Formula & Space group & System & measured & Method & Remark & Result \\
\hline
ordered W$_{0.75}$Mo$_{0.25}$S$_{1.5}$Se$_{0.5}$ & Imm2, orthorhombic & (010)-plane biaxial strain: +2% & - & PBE+D3(BJ) & - & hole effective mass m$_{h}$* harmonically averaged over directions 0.653 m_e; elastic strain energy 11.69 meV/atom; mean in-plane normal stress in the tension-positive convention 5.167 GPa \\
rock-salt SrS & Fm-3m & +2% uniaxial strain along [001] & unstrained SrS (Fm-3m): volume 27.26 Å³/atom (diffraction) & PET-MAD-S 1.6 (machine-learned potential) & - & cell volume per atom 28 Å³ per atom \\
Cs$_{2}$PtSi$_{2}$ & P$\bar{3}$m1, trigonal & - & - & PBEsol & - & formation enthalpy 0.0 eV per atom \\
ordered Sn$_{0.25}$Ge$_{0.5}$Si$_{0.25}$O$_{2}$ & Cmm2, orthorhombic & (001)-plane biaxial strain: +1% & - & rigid-ion Morse (force field) & - & cell volume per atom 10 Å³ per atom \\
CsBaI$_{3}$ & Pm$\bar{3}$m, cubic & - & - & AM05 & doubtful & hole effective mass m$_{h}$* harmonically averaged over directions 1.553 m_e \\
Li$_{2}$NbSbSe$_{6}$ & R$\bar{3}$, rhombohedral & - & - & PET-OMAD-S (machine-learned potential) & - & lowest zone-centre optic mode frequency (negative when imaginary) -35.47 cm-1 \\
GeSe & - & sheet, +0.75% uniaxial strain along a shortest lattice vector & - & LDA & - & electron affinity 3.6 eV \\
CuPt-ordered In$_{0.5}$Ga$_{0.5}$Sb & - & - & - & PBE & - & crystal density 5.341 g/cc; mean NN distance 2.741 Å; unit-cell edge length a 4.545 Å; unit-cell parameter c 22.32 Å; average of the 4 shortest interatomic distances from the Sb site 2.787 Å \\
Al$_{4}$HfZrC$_{5}$ & R3m, rhombohedral & - & - & PET-OMat-S (machine-learned potential) & - & G$_{VRH}$ 129.6 GPa; Young's modulus E in the Hill approximation 314.8 GPa; stiffness matrix element C11 364.9 GPa; stiffness matrix element C12 121.0 GPa; stiffness matrix element C13 80.15 GPa; stiffness matrix element C33 365.0 GPa \\
SnWSe4 & P-6m2 & - & - & LDA & - & density of states within about 0.2 eV of the Fermi energy 0.324 states/eV per atom; G$_{VRH}$ 21.49 GPa; Young's modulus E in the Hill approximation 56.26 GPa; stiffness matrix element C11 122.5 GPa; stiffness matrix element C12 33.07 GPa; stiffness matrix element C13 29.88 GPa \\
indium monophosphide & - & shear strain of +1.2% between the [110] and [001] directions & unstrained InP (zinc blende, F-43m): highest zone-centre phonon 305 cm⁻¹ (single crystal, 300 K, Raman scattering) & GFN1-xTB (tight binding) & without LO-TO splitting & highest optical phonon frequency at Γ 334 cm-1 \\
Mn$_{2}$Fe$_{3}$PdNi$_{4}$ & P4mm, tetragonal & [110] axis strained uniaxially by +0.5% & - & PBE & - & net magnetization 1.8 μ_B/atom \\